Task: estimate the HSE06@PBE result for Al3Ga3AsP5 [P1] (at 1 GPa).
Answer: calculated smallest valence-to-conduction band gap at the same k-point 2.294 eV

Task: estimate the PBE+D3(BJ) result for alpha-SnO [P4/nmm] (-2.25% biaxial strain in the (001) plane, other dimensions held).
Answer: wavenumber of the lowest-lying optical phonon at the Brillouin zone centre (negative if imaginary) 116.1 1/cm

Task: estimate the HSE06 result for Sc2GeSiO7 [Cm] (+2.4% biaxial strain in the (010) plane, other dimensions held).
Answer: calculated energy band gap 6.1 eV

Task: estimate the r2SCAN result for hcp Cu [P63/mmc] (at 9 GPa).
Answer: electronic DOS in a window of about ±0.2 eV centered on the Fermi energy 0.291 states/eV per atom

Task: estimate the r2SCAN result for NiCrSe2 [P-3m1].
Answer: electronic DOS in a window of about ±0.2 eV centered on the Fermi energy 0.607 states/eV per atom, mean carrier speed at the Fermi energy 2.539 10⁵ m/s, near-E_F spin polarization -82.57 % and maximum atom-resolved spin moment 2.852 μB

Q: What does LDA give for LiInO [P4/mmm] (at 10 GPa)?
A: The electronic DOS in a window of about ±0.2 eV centered on the Fermi energy is 0.126 states/eV per atom.

Task: estimate the r2SCAN result for HfIn2CdO6 [P-6m2].
Answer: mean atomic volume 14 Å3/atom

Task: estimate the PBE result for Hf2Si2PBr [P4mm].
Answer: bulk modulus B 80 GPa

Task: estimate the LDA result for MnFeCo4Ni2 [P3m1] (+2% biaxial strain in the (0001) plane, other dimensions held).
Answer: electronic DOS in a window of about ±0.2 eV centered on the Fermi energy 1.269 states/eV per atom, near-E_F spin polarization -25.73 % and maximum atom-resolved spin moment 2.180 μB

Q: What does PBE give for AlB2-type ScB2 (at 3 GPa)?
A: The basal-plane ρλ is 9.298 10⁻¹⁶ Ω m² and the ρ_0λ along c is 11.41 10⁻¹⁶ Ω m².

Task: estimate the PBE+D3(BJ) result for WS2 [P63/mmc] (-0.8% biaxial strain in the (0001) plane).
Answer: unit-cell parameter a 3.129 Å, unit-cell parameter c 12.16 Å, ρ_calc 7.987 g/cm³, average nearest-neighbour interatomic distance 2.402 Å, d_min(S–first shell) 2.402 Å and first-shell S bond distance (max.) 2.402 Å
Experiment gives unstrained WS2 (2H, P63/mmc) a = 3.154 Å. Experiment gives unstrained WS2 (hexagonal, P63/mmc) a density of 7.5 g/cm³ (298 K).

Task: estimate the rigid-ion Morse (force field) result for TiSi3O8 [P2/m].
Answer: G_VRH 130.7 GPa, polycrystalline Young's modulus (Hill) 340.4 GPa, Poisson's ratio (Hill) 0.302, longitudinal sound speed in the polycrystalline material 10.64 km s⁻¹, speed of sound (shear waves, polycrystal) 5.667 km s⁻¹ and Debye temperature Θ_D from the average sound velocity 911.5 K

Task: estimate the LDA result for V2AlO4 [Fd-3m] (started as Fd-3m) (remark: doubtful: it includes the strain energy of another functional's geometry).
Answer: ΔH_f -2.6 eV/atom

Q: What does PBE give for rock-salt GeSe [Fm-3m]?
A: The mean atomic volume is 23 Å3/atom.
In experiments on GeSe (Pnma), the volume is 22.57 Å³/atom (diffraction).

Q: What does PBE give for NbWO4 [Pmn21]?
A: The electronic DOS in a window of about ±0.4 eV centered on the Fermi energy is 0.431 states/eV per atom.

Task: estimate the PBE result for SnCd7S4Se4 [Cmmm].
Answer: electronic DOS in a window of about ±0.4 eV centered on the Fermi energy 0.104 states/eV per atom

Q: What does HSE06 give for ordered Sc0.5Ga0.5N [P3m1] (on the lattice of AlGaN2)?
A: The calculated smallest valence-to-conduction band gap at the same k-point is 4.561 eV.

Task: estimate the PBE result for ordered W0.5Mo0.5N [Pnnm] (-1.6% biaxial strain in the (001) plane).
Answer: unit-cell parameter a 4.871 Å, b-axis lattice constant 5.657 Å, unit-cell parameter c 2.893 Å, ρ_calc 12.82 g/cm³, average nearest-neighbour interatomic distance 2.165 Å and d_min(Mo–first shell) 2.164 Å

Task: estimate the PBEsol result for In2Ga3AlN6 [P3m1].
Answer: ρ_calc 7.409 g/cm³, average nearest-neighbour interatomic distance 2.142 Å, unit-cell parameter a 3.066 Å, unit-cell parameter c 15.13 Å and average of the 6 shortest interatomic distances from the In site 2.279 Å

Q: What does r2SCAN give for Al2ScBN4 [P3m1]?
A: The calculated energy band gap is 2.7 eV.

Q: What does LDA give for AlLaSi [I41md] (-1.2% biaxial strain in the (001) plane)?
A: The unit-cell parameter a is 4.193 Å, the unit-cell parameter c is 14.65 Å, the ρ_calc is 5.003 g/cm³, the average nearest-neighbour interatomic distance is 2.682 Å, the d_min(La–first shell) is 3.198 Å and the first-shell La bond distance (max.) is 3.235 Å.
When unstrained AlLaSi (body-centered tetragonal, LaPtGe-type, I41md) is measured, a = 4.308, c = 14.662 Å (powder x-ray diffraction).

Q: What does MACE-MPA-0 (machine-learned potential) give for NiCoFe4 [Amm2] (+0.75% shear strain between [010] and [100])?
A: The strain energy per atom is 0.269 meV per atom and the shear stress is 0.974 GPa.

Q: What does PBEsol give for cubic ZrBaO3 [Pm-3m] (at 4 GPa)?
A: The calculated energy band gap is 3.2 eV.
When ZrBaO3 (perovskite, Pm-3m) at ambient pressure is measured, the band gap is 5.0 eV (powder, optical spectroscopy).

Q: What does PET-OMAD-S+D3(BJ) (machine-learned potential) give for ordered Sc0.6In0.4N [R-3m] (+1% uniaxial strain along [0001])?
A: The strain energy per atom is 1.168 meV per atom and the tension-positive uniaxial stress is 3.317 GPa.

Q: What does WC give for a sheet of Bi4Te3Se3 (+1.5% biaxial strain in its plane)?
A: The CBM effective mass is 0.09 m_e.

Task: estimate the LDA result for Cr3Ge2 [P-6m2].
Answer: mean atomic volume 13 Å3/atom

Q: What does PBE give for HfZr3O8 [C2/c]?
A: The calculated energy band gap is 4.0 eV.

Task: estimate the PBE result for Cd2As3I [C2/c] (+3% biaxial strain in the (001) plane).
Answer: direction-averaged hole mass m_h (harmonic mean) 0.444 m_e

Task: estimate the MACE-MPA-0 (machine-learned potential) result for cubic AlCs3F6 (-1% uniaxial strain along [111]).
Answer: strain energy per atom 0.186 meV per atom and tension-positive uniaxial stress -0.287 GPa

Task: estimate the rev-vdW-DF2 result for ZnSn2O3 [Cmme].
Answer: unit-cell parameter a 5.490 Å, b-axis lattice constant 16.49 Å, unit-cell parameter c 4.788 Å, ρ_calc 5.374 g/cm³ and average nearest-neighbour interatomic distance 2.129 Å

Q: What does PBEsol give for rock-salt GeTe?
A: The ΔH_f is -0.1 eV/atom.
Measurements on GeTe (R3m) find a formation enthalpy of -32.64 kJ/mol (298 K).

Q: What does TPSS give for monoclinic NiP2 (remark: doubtful: it includes the strain energy of another functional's geometry)?
A: The ΔH_f is -0.3 eV/atom.
In experiments on it, the formation enthalpy is -30.9 kcal/mol (298 K).